- ZrTiNbN3 (Imm2, #44), +1.6% biaxial strain in the (001) plane: GGA-PBE density of states within about 0.2 eV of the Fermi energy 0.423 states/eV per atom, strain-induced change in total energy 8.082 meV per atom, ⟨σ∥⟩ (tension positive) 7.492 GPa
- TiTa2N3 (I4/mmm, #139): rSCAN density of states within about 0.2 eV of the Fermi energy 0.420 states/eV per atom
- beta-NiMn, -1% biaxial strain in the (001) plane: LDA density of states within about 0.2 eV of the Fermi energy 0.712 states/eV per atom, mean Fermi velocity ⟨vF⟩ 3.752 10⁵ m/s, spin polarization near the Fermi level -61.61 %, maximum spin magnetic moment on a single atom 3.572 μB, ⟨σ∥⟩ (tension positive) -0.606 GPa
- FePd (iron palladium) (R-3m, #166): GGA-PBEsol density of states within about 0.2 eV of the Fermi energy 0.844 states/eV per atom, mean Fermi velocity ⟨vF⟩ 3.901 10⁵ m/s, spin polarization near the Fermi level -67.33 %, maximum spin magnetic moment on a single atom 2.862 μB; vs lab value: FePd (P4/mmm): ordered moment = 3.01 μB (powder, for Fe, neutron diffraction at room temperature)
- hexagonal close-packed rhenium, at 15 GPa: r²SCAN density of states within about 0.2 eV of the Fermi energy 0.770 states/eV per atom, mean Fermi velocity ⟨vF⟩ 5.992 10⁵ m/s
- AuGaSeTe (R3m, #160): optB88-vdW density of states within about 0.2 eV of the Fermi energy 0.716 states/eV per atom, mean Fermi velocity ⟨vF⟩ 4.252 10⁵ m/s
- VPtTe4 (P2/m, #10): LDA density of states within about 0.2 eV of the Fermi energy 0.668 states/eV per atom, spin polarization near the Fermi level 44.20 %, maximum spin magnetic moment on a single atom 1.413 μB
- TiAl2 (Cmmm), -1.2% biaxial strain in the (001) plane: r²SCAN density of states within about 0.2 eV of the Fermi energy 0.381 states/eV per atom, strain-induced change in total energy 3.437 meV per atom, ⟨σ∥⟩ (tension positive) -2.968 GPa
- Ni2AlSb (P4mm, #99), -3% biaxial strain in the (100) plane: GGA-PBEsol density of states within about 0.2 eV of the Fermi energy 0.411 states/eV per atom, mean Fermi velocity ⟨vF⟩ 4.667 10⁵ m/s
- hexagonal nickel monoantimonide, +2% biaxial strain in the (0001) plane, other dimensions held: GGA-PBEsol density of states within about 0.2 eV of the Fermi energy 0.573 states/eV per atom, mean Fermi velocity ⟨vF⟩ 5.661 10⁵ m/s, strain-induced change in total energy 11.50 meV per atom, ⟨σ∥⟩ (tension positive) 5.282 GPa
- gamma-TiH (P42/mmc), at 10 GPa: LDA density of states within about 0.2 eV of the Fermi energy 0.561 states/eV per atom, mean Fermi velocity ⟨vF⟩ 2.701 10⁵ m/s
- TiW2NbC4 (Pmm2, #25): GGA-PBEsol density of states within about 0.2 eV of the Fermi energy 0.679 states/eV per atom